| crystal | symmetry | case | theory | theoretical Eg [eV] | lab value |
|---|---|---|---|---|---|
| calcium perrhenate | I-4, tetragonal | start: r²SCAN | GW (G₀W₀@r2SCAN) | 6.20 | - |
| MnAgRbF7 | P-31c, trigonal | - | r2SCAN+U | 0.68 | - |
| A15 V3As | Pm-3n | - | r2SCAN | 0.00 | band gap = 0 eV (A15, a metal, no gap) |
| SiB4S4 | I-4 | - | HSE06 | 2.56 | - |
| MnKOF2 | I4/mcm, tetragonal | - | r2SCAN | 1.38 | - |
| magnesium tin nitride | Pmc21, orthorhombic | - | r2SCANh | 2.10 | MgSnN2 (alloy, Fm-3m): band gap = 2.3 eV |
| AlCr2SeCl7 | Cm | - | r2SCAN+rVV10 | 2.13 | - |
| MoZnTeO6 | P21212, orthorhombic | - | HSE06 | 4.13 | - |
| Ba2MnTaO6 | I4/mmm | - | r2SCAN+U | 1.03 | - |
| double perovskite MgPb2TeO6 | R-3, rhombohedral | - | HSE06 | 4.18 | - |
| trigonal elemental selenium | P3121, trigonal | - | HSE06 | 1.63 | band gap = 1.8 eV (hexagonal selenium, quoted experimental value) |
| BePO3F | P31c, trigonal | - | HSE06 | 7.79 | - |
| Mn3FeIr6 | P4/mmm | - | r2SCAN | 0.00 | - |
| Cr2VF6 | P42/mnm | - | r2SCAN+U+rVV10 | 1.49 | - |
| LiAg2SbS3 | Cc | - | HSE06 | 2.28 | - |
| Al2CuCl7 | C2, monoclinic | - | HSE06 | 4.74 | - |
| BiCs3F6 | Fm-3m, cubic | - | r2SCAN | 4.98 | - |
| ordered MnBr1.5Cl1.5 | R3, rhombohedral | - | r2SCAN+rVV10 | 0.24 | - |
| SnTa2MoS6 | P6322 | start: r²SCAN | GW (G₀W₀@r2SCAN) | 0.93 | - |
| Mn3FeCo4P4 | Pm | - | PBE | 0.00 | - |
| lanthanum orthotantalate | P2/c, monoclinic | - | HSE06 | 5.55 | - |
| CaSrSi2N4 | P21, monoclinic | - | HSE06 | 4.89 | - |
| SnBeF4 | P4/n, tetragonal | - | HSE06 | 5.73 | - |
| NiAgBa2O4 | Cmmm, orthorhombic | - | r2SCAN | 0.49 | - |
| vanadium trifluoride | I4132, cubic | - | r2SCAN+U | 1.41 | - |
| CrMnCdO4 | P4122, tetragonal | - | r2SCAN+U | 1.00 | - |
| hexagonal zinc(II) sulfide | - | - | DD-RSH-CAM with spin-orbit coupling | 4.12 | band gap = 3.91 eV (2H, 2 K, gap at Gamma) |
| LaHF2 | Fm-3m, cubic | spin-restricted | PBE | 2.64 | - |
| WHf2O7 | P-1, triclinic | - | PBE | 2.91 | - |
| Sc2YLuO6 | Pmn21, orthorhombic | - | HSE06 | 6.37 | - |
| Tc2Cs4TeCl10 | I4/mmm, tetragonal | - | r2SCAN+rVV10 | 1.27 | - |
| Ni3ZnAl2 | P-3m1 | - | PBE | 0.00 | - |